Computed values

[TASK] ZnNbSc2 (space group P4/mmm), under biaxial strain of -3.6% in the (100) plane, other dimensions fixed: density of states within about 0.2 eV of the Fermi level = 0.707 states/eV per atom, mean Fermi velocity = 3.838 10⁵ m/s
[mBEEF] SnZrScN (space group P6_3mc), fixed ScTiSnN cell: density of states within about 0.2 eV of the Fermi level = 0.346 states/eV per atom
[rVV10] ZrCl4 (space group I-42m), P = 4 GPa: volume = 25 Å³/atom; vs experiment: ZrCl4 (P2/c) at ambient pressure: volume 27.82 Å³/atom (diffraction)
[DFT (LDA)] ZnLiN (space group F-43m), ε_[111] = -0.5%, uniaxial: calculated smallest direct gap = 0.764 eV; vs experiment: unstrained ZnLiN (F-43m): band gap 1.98 eV (photoacoustic spectroscopy)
[DFT-PBEsol] GaIrMgSr (space group R3m), fixed SrMgNiGa cell: density of states within about 0.2 eV of the Fermi level = 0.535 states/eV per atom, Drude plasma energy (mean over directions) = 4.521 eV, Drude plasma energy (in the basal plane) = 5.394 eV, Drude plasma energy (along c) = 1.775 eV, resistivity times mean free path, ρλ (mean over directions) = 16.01 10⁻¹⁶ Ω m², resistivity times mean free path, ρλ (in the basal plane) = 11.71 10⁻¹⁶ Ω m²
[r²SCAN+D3(BJ)] Ag2Cs2SiC3 (space group Pmm2): formation energy = 0.5 eV/atom
[PET-OMat-S (machine-learned potential)] Ga4NPSbAs (space group I-4): volume = 20 Å³/atom
[DFT-HSE06] InSc2YN4 (space group I-4m2), (001) in-plane biaxial strain of -0.8%: calculated smallest direct gap = 1.842 eV
[r²SCAN+rVV10] AlCoTi (space group I4mm), ε_[001] = -1.5%, uniaxial: resistivity times mean free path, ρλ (in the basal plane) = 12.30 10⁻¹⁶ Ω m², resistivity times mean free path, ρλ (along c) = 14.21 10⁻¹⁶ Ω m², energy relative to the unstrained cell = 1.122 meV/atom, uniaxial stress, positive in tension = -1.657 GPa
[DFT-r2SCAN] Al3PdSr (space group I4mm), +2.25% shear deformation between [001] and [110] (remark: without LO-TO splitting): highest zone-center phonon frequency = 309 cm-1
[MS-B86bl] KS8 (space group I-4m2): formation energy = 0.0 eV/atom
[r²SCAN+D3(BJ)-ATM] C49 TiSi2 (space group Cmcm): volume = 14 Å³/atom; vs experiment: TiSi2 (Fddd): volume 14.14 Å³/atom (diffraction)
[AM05] Al2Mo3TaTi4 (space group P4mm): calculated band gap = 0.0 eV
[DFT-r2SCAN] VMgCa2O4 (space group Cmmm) (remark: not the ground state): formation energy = -2.8 eV/atom
[PET-OMat-S (machine-learned potential)] PdNiCa2 (space group Fm-3m), fixed Ca2PtPd cell (remark: without LO-TO splitting): highest zone-center phonon frequency = 206 cm-1
[DFT-r2SCAN] Si4Ge3C (space group P-43m): density of states within about 0.4 eV of the Fermi level = 0.070 states/eV per atom, energy of mixing from SiC and SiGe in the F-43m structure = 284.2 meV/atom
[MEAM (force field)] alpha-Ti, +1% uniaxial deformation along [11-20], cell otherwise fixed: energy relative to the unstrained cell = 0.911 meV/atom, uniaxial stress, positive in tension = 1.635 GPa
[DFT-HSE06] SnAg5Sb (space group P4/mmm): density of states within about 0.2 eV of the Fermi level = 0.277 states/eV per atom
[AM05] Zn3Au4Hf (space group P4/mmm): formation energy = -0.3 eV/atom
[SCAN] PdScAs (space group F-43m): volume = 19 Å³/atom
[DFT-PBEsol] MgSiF6 (space group Fm-3m): lowest optical phonon at the zone centre (negative if imaginary) = -45.55 cm⁻¹, mean electronic relative permittivity = 1.874, long-wavelength refractive index (mean over directions) = 1.369, birefringence (extraordinary less ordinary index) = 0.000
[DFT-r2SCAN] ordered Cs0.5Rb0.5Sr0.5Ca0.5As (space group Pmm2): mean electronic relative permittivity = 5.366, long-wavelength refractive index (mean over directions) = 2.317
[DFT-r2SCAN] Bi2In3ScO4 (space group Amm2): density = 7.679 g/cm³, mean distance to the nearest neighbour = 2.367 Å, lattice constant a = 5.302 Å, lattice constant b = 5.308 Å, lattice constant c = 13.39 Å, mean distance from Sc to its 4 nearest neighbours = 2.044 Å
[DFT-r2SCAN] RhAu3Hf2 (space group P4mm): resistivity times mean free path, ρλ (along c) = 48.75 10⁻¹⁶ Ω m²